{"compound": "wurtzite indium monophosphide", "space_group": "P6_3mc", "method": "DFT-PBEsol", "elastic constant C33 [GPa]": 130.2, "elastic constant C44 [GPa]": 26.45, "Poisson's ratio (Hill average)": 0.294, "Vickers hardness (empirical estimate) [GPa]": 4.822, "longitudinal speed of sound in a polycrystal [km/s]": 4.786, "transverse speed of sound in a polycrystal [km/s]": 2.587, "expt.": "InP (F-43m): Poisson's ratio 0.292 (isotropic average of measured elastic constants), longitudinal speed of sound 5.16 km/s; InP (sphalerite, F-43m): Vickers hardness 435 kgf/mm² (square pyramid, H50 load); InP (zincblende, F-43m): transverse speed of sound 3.103 km/s (300 K, one of two shear modes)"}
{"compound": "tetragonal V3PdHg8", "space_group": "P4/mmm", "system": "same cell size and shape as V3PdZn8", "method": "optB88-vdW", "spin polarisation near the Fermi level [%]": 7.42, "largest spin moment on one atom [μB]": 1.722}
{"compound": "Ga2AlN3", "space_group": "P63mc", "method": "DFT-PBE", "remark": "doubtful: it includes the strain energy of another functional's geometry", "formation energy [eV/atom]": -0.76}
{"compound": "Nb2CO2", "system": "sheet, -2% biaxial strain in its plane", "method": "DFT-PBEsol", "density of states within about 0.2 eV of the Fermi level [states/eV per atom]": 0.208, "energy relative to the unstrained cell [meV/atom]": 17.69, "mean in-plane stress, positive in tension [N/m]": -8.486}
{"compound": "trigonal Sn4S4Se3Te", "space_group": "P3m1", "method": "DFT (LDA)", "density of states within about 0.4 eV of the Fermi level [states/eV per atom]": 0.171}
{"compound": "cubic perovskite lanthanum iron oxide", "system": "at 7.5 GPa", "method": "PBEsol+U", "remark": "doubtful", "volume [Å³/atom]": 11.4, "expt.": "LaFeO3 (Pnma) at ambient pressure: volume 12.11 Å³/atom (diffraction)"}
{"compound": "EuGaO3", "space_group": "C2/m", "system": "+1.6% uniaxial strain along [100]", "method": "PET-OMat-S (machine-learned potential)", "volume [Å³/atom]": 14.5}
{"compound": "tetragonal HfZrGe2O8", "space_group": "I-4", "system": "biaxially strained by +0.75% in the (100) plane", "method": "DFT-PBEsol", "energy relative to the unstrained cell [meV/atom]": 1.334, "mean in-plane stress, positive in tension [GPa]": 2.768}
{"compound": "tetragonal Cs2CaCl4", "space_group": "I4/mmm", "method": "SevenNet-l3i5 (machine-learned potential)", "volume [Å³/atom]": 36.8}
{"compound": "orthorhombic Sn2WTeS8", "space_group": "Pmm2", "method": "DFT (LDA)", "remark": "doubtful: the cells may differ in a second way, such as a distortion that only some of them made, so their differences needn't come from the stated change", "volume [Å³/atom]": 21.8}
{"compound": "cubic copper(II) aluminate", "space_group": "Fd-3m", "method": "DFT-PBE", "remark": "not the ground state", "net magnetic moment [μB/atom]": 0.00}
{"compound": "rhombohedral La2MnFeO6", "space_group": "R-3", "method": "DFT (LDA)", "remark": "not the ground state", "net magnetic moment [μB/atom]": 0.10}
{"compound": "ThB12", "space_group": "Fm-3m", "system": "at 5 GPa", "method": "DFT (r2SCAN)", "theoretical band gap [eV]": 0.00}
{"compound": "GeSi5N8", "space_group": "R-3m", "system": "+0.8% biaxial strain in the (0001) plane", "method": "DFT-PBE", "theoretical smallest direct gap [eV]": 2.285}
{"compound": "trigonal TiTaNbC3", "space_group": "P3m1", "method": "DFT (LDA)", "density of states within about 0.2 eV of the Fermi level [states/eV per atom]": 0.309}
{"compound": "HfZr3O8", "space_group": "I-42m", "method": "HSE06@PBE", "theoretical smallest direct gap [eV]": 6.230}
{"compound": "rhombohedral yttrium monoaluminate", "space_group": "R-3c", "method": "DFT (LDA)", "remark": "doubtful: it includes the strain energy of another functional's geometry", "formation energy [eV/atom]": -3.71, "expt.": "YAlO3 (perovskite, Pnma): formation enthalpy -1813.4 kJ/mol (298 K)"}
{"compound": "trigonal SrAl2Ge2", "space_group": "P-3m1", "method": "LAK", "volume [Å³/atom]": 23.8}
{"compound": "Ga3Al2N3Sb2", "space_group": "R3m", "method": "DFT-PBEsol", "formation energy [eV/atom]": -0.34}
{"compound": "trigonal Si6GeC5", "space_group": "P31m", "system": "uniaxially strained by -1.5% along [11-20]", "method": "DFT (r2SCAN)", "hole mass (harmonic mean over directions) [m_e]": 0.527, "energy relative to the unstrained cell [meV/atom]": 3.416, "uniaxial stress, positive in tension [GPa]": -6.156}
{"compound": "Al4PAs3", "space_group": "Cm", "method": "SevenNet-l3i5 (machine-learned potential)", "elastic Debye temperature [K]": 370.0}
{"compound": "ZrB12", "space_group": "Fm-3m", "method": "AM05", "density of states within about 0.4 eV of the Fermi level [states/eV per atom]": 0.100}
{"compound": "monoclinic Cs2Pb2Cl3Br3", "space_group": "Cm", "system": "under biaxial strain of +1.6% in the (100) plane, other dimensions fixed", "method": "PET-OMAD-S+D3(BJ) (machine-learned potential)", "energy relative to the unstrained cell [meV/atom]": 2.796, "mean in-plane stress, positive in tension [GPa]": 0.724}
{"compound": "rhombohedral In2SeS", "space_group": "R3m", "method": "PBE+D3(BJ)", "lowest optical phonon at the zone centre (negative if imaginary) [cm⁻¹]": 41.99}